Computed values

Cd₄SeTe₄Zn [Imm2] by PBEsol (remark: without LO-TO splitting) => maximum zone-center phonon frequency (no LO-TO splitting) 183 1/cm
CaGaPt₂Sr [Imm2], (010) in-plane biaxial strain of -1% by PBEsol (remark: without LO-TO splitting) => maximum zone-center phonon frequency (no LO-TO splitting) 223 1/cm
KN₃ [P4/mmm] by LDA (remark: without LO-TO splitting) => maximum zone-center phonon frequency (no LO-TO splitting) 2209 1/cm [measured: KN3 (I4/mcm): highest zone-centre phonon 2002 cm⁻¹ (infrared)]
CoMn [Pm-3m], (110) in-plane biaxial strain of +3.6% by HSE06 (remark: doubtful; without LO-TO splitting) => maximum zone-center phonon frequency (no LO-TO splitting) 271 1/cm
BeTe₂Zn [I-42d] by PET-OMat-S+D3(BJ) (machine-learned potential) (remark: without LO-TO splitting) => maximum zone-center phonon frequency (no LO-TO splitting) 492 1/cm
PtAgGa6 [P-6m2] by PBEsol (remark: without LO-TO splitting) => maximum zone-center phonon frequency (no LO-TO splitting) 188 1/cm
AlGa₄N₅ [I-4m2] by r²SCAN (remark: without LO-TO splitting) => maximum zone-center phonon frequency (no LO-TO splitting) 783 1/cm
N₃Nb₂Ta [P4/mmm] by HSE06 (remark: without LO-TO splitting) => maximum zone-center phonon frequency (no LO-TO splitting) 565 1/cm
InIr₂Ti [I4/mmm] by PET-OMAD-S (machine-learned potential) (remark: without LO-TO splitting) => maximum zone-center phonon frequency (no LO-TO splitting) 242 1/cm
LiBaAs [P4/nmm] by SevenNet-l3i5 (machine-learned potential) (remark: without LO-TO splitting) => maximum zone-center phonon frequency (no LO-TO splitting) 273 1/cm
Ag₂AuInSn₂ [P-4m2] by PBEsol (remark: without LO-TO splitting) => maximum zone-center phonon frequency (no LO-TO splitting) 170 1/cm
Ti2MoC [C2/m], on the lattice of Ti2NbC by HSE06 (remark: without LO-TO splitting) => maximum zone-center phonon frequency (no LO-TO splitting) 639 1/cm
Ag₂In₂Se₃Te [C2] by PBEsol (remark: without LO-TO splitting) => maximum zone-center phonon frequency (no LO-TO splitting) 200 1/cm
CrGaMn₂ [Fm-3m] by SOGGA (remark: doubtful; without LO-TO splitting) => maximum zone-center phonon frequency (no LO-TO splitting) 290 1/cm
AuSn2 [Pnnm], +3% biaxial strain in the (010) plane by PBEsol (remark: without LO-TO splitting) => maximum zone-center phonon frequency (no LO-TO splitting) 164 1/cm
rock-salt CdSe, (001) in-plane biaxial strain of +1% by HSE12 (remark: without LO-TO splitting) => maximum zone-center phonon frequency (no LO-TO splitting) 97 1/cm [measured: unstrained CdSe (P63mc): zone-centre TO phonon 170 cm⁻¹]
Al₃GaP₄ [P3m1] by r²SCAN (remark: without LO-TO splitting) => maximum zone-center phonon frequency (no LO-TO splitting) 467 1/cm
InBiO4 [C2/c] by r²SCAN (remark: without LO-TO splitting) => maximum zone-center phonon frequency (no LO-TO splitting) 640 1/cm
dehydroxylated pyrophyllite (Al₂O₁₁Si₄) [P-1] by r2SCAN+D3(BJ) (remark: without LO-TO splitting) => maximum zone-center phonon frequency (no LO-TO splitting) 1141 1/cm
Hg2AsI2 [P-1], at 4 GPa by rVV10 (remark: without LO-TO splitting) => maximum zone-center phonon frequency (no LO-TO splitting) 238 1/cm
Mg2Zn3S4Se [Imm2] by PBEsol (remark: without LO-TO splitting) => maximum zone-center phonon frequency (no LO-TO splitting) 404 1/cm
CsCaI3 [Cmcm] by PBEsol (remark: without LO-TO splitting) => maximum zone-center phonon frequency (no LO-TO splitting) 186 1/cm
Cu₂Sn₂Sr [C2/m], uniaxially strained by +2% along [001] by PBEsol (remark: without LO-TO splitting) => maximum zone-center phonon frequency (no LO-TO splitting) 200 1/cm
Cs₂Se₃Zr [Cmcm] by PBEsol (remark: without LO-TO splitting) => maximum zone-center phonon frequency (no LO-TO splitting) 293 1/cm